Calculated properties

crystal; space group; system; theory; remark; mean atomic volume [A^3/atom]; measured
Ba2HfO4; I4/mmm; -; r²SCAN; -; 16.8; -
double perovskite strontium nickel tungstate; I4/m; -; r²SCAN; -; 12.3; volume 12.22 Å³/atom (diffraction)
ordered ZnSe0.5Te0.5; R-3m; -; MACE-MPA-0 (machine-learned potential); -; 21.5; -
NiAsSe; P2_13; at 4 GPa; SevenNet-l3i5 (machine-learned potential); -; 16.2; NiAsSe (P213) at ambient pressure: volume 16.66 Å³/atom (diffraction)
YScNi2Ga10; Pmmm; -; MACE-MPA-0 (machine-learned potential); -; 17.1; -
GeSi4C4Sn; P3m1; (10-10) in-plane biaxial strain of -1%; GFN1-xTB (tight binding); -; 13.4; -
GeInGa3Te7; P3m1; -; r2SCAN+rVV10; -; 28.0; -
SnOSe; P2_13; -; SevenNet-l3i5 (machine-learned potential); -; 17.5; -
WTiCSi; R3m; -; r²SCAN; -; 13.1; -
HfW2TiO8; Pmmm; -2.4% biaxial strain in the (010) plane; PET-OMat-S (machine-learned potential); doubtful: it relaxed to a cell whose proportions differ from the given one's by over 8%; 11.6; -
AgSn; P-6m2; -; MACE-MPA-0 (machine-learned potential); -; 22.7; -
FeNiCdZn; Pmm2; (001) in-plane biaxial strain of +1.2%; MACE-MPA-0 (machine-learned potential); -; 14.6; -